Calculated properties

chalcopyrite copper aluminium diselenide in #122 (+2.25% axial strain along [110] at fixed cross-section) was studied in r2SCAN, where its energy relative to the unstrained cell equals 3.991 meV/atom and its uniaxial stress, positive in tension equals 2.574 GPa.

RbTlGe2Cl6 in #146 was studied in HSE06, where its calculated band gap equals 4.34 eV.

Within r2SCAN, ScAgZnAl in #216 is found to have a lattice constant a of 6.466 Å, a density of 6.024 g/cm³, a mean distance to the nearest neighbour of 2.800 Å, a shortest distance from Zn to its first shell of neighbours of 2.800 Å and a longest distance from Zn to its first shell of neighbours of 2.800 Å.

Within r²SCAN+rVV10, VRh in P4/mmm is found to have a density of states within about 0.2 eV of the Fermi level of 1.027 states/eV per atom and a mean Fermi velocity of 4.585 10⁵ m/s.

Hg3ZnSTe3 in #160 was studied in HSE06, where its calculated smallest direct gap equals 0.493 eV.

In2Al2N3Sb in #25 was studied in r2SCAN, where its density equals 5.140 g/cm³, its mean distance to the nearest neighbour equals 2.065 Å, its lattice constant a equals 3.185 Å, its lattice constant b equals 3.321 Å, its lattice constant c equals 13.67 Å and its mean distance from the Sb site to its 4 nearest neighbours equals 2.973 Å.

Nb2MoS5Se in #8 was studied in r²SCAN+D3(BJ), where its lowest optical phonon at the zone centre (negative if imaginary) equals 101.5 cm⁻¹.

Within r²SCAN+D3(BJ), VSn2S6 in R-3 (on the lattice of ZrSn2S6) is found to have a density of states within about 0.2 eV of the Fermi level of 0.383 states/eV per atom.

Within PBEsol, YScCu2Ga2 in P-3m1 (at 3 GPa) is found to have a lowest optical phonon at the zone centre (negative if imaginary) of 86.71 cm⁻¹.

In the lab, unstrained MgTe (F-43m) shows a band gap of 3.5 eV (quoted in the Experimental column of Table 1). Within mBJ, B3 magnesium telluride (+0.8% uniaxial strain parallel to [001]) is found to have a calculated smallest direct gap of 3.462 eV.

MgTiCu2 in #123 was studied in WC, where its calculated band gap equals 0.00 eV.

Y6Pd2LiZn3 in #107 (lattice fixed to that of Y6Pd2LiAg3) was studied in r2SCAN, where its mean distance to the nearest neighbour equals 3.051 Å and its mean distance from the Zn site to its first shell of neighbours equals 3.280 Å.

Na2LiSe3 in #8 was studied in r2SCAN, where its lowest optical phonon at the zone centre (negative if imaginary) equals 40.70 cm⁻¹, its mean electronic relative permittivity equals 4.982 and its long-wavelength refractive index (mean over directions) equals 2.232.

MgSnO3 in P21/m (on the lattice of MgGeO3) was studied in r²SCAN+D3(BJ), where its lowest optical phonon at the zone centre (negative if imaginary) equals -40.22 cm⁻¹.

Within PBEsol, InAlSe2 in Pnma is found to have a hole mass (harmonic mean over directions) of 0.723 m_e, a shear modulus (Hill average) of 11.98 GPa, a Young's modulus (Hill average) of 29.95 GPa, a Poisson's ratio (Hill average) of 0.250 and a longitudinal speed of sound in a polycrystal of 2.755 km/s.

IrAg5 in #65 was studied in PET-OMat-S (machine-learned potential), where its bulk modulus equals 113 GPa.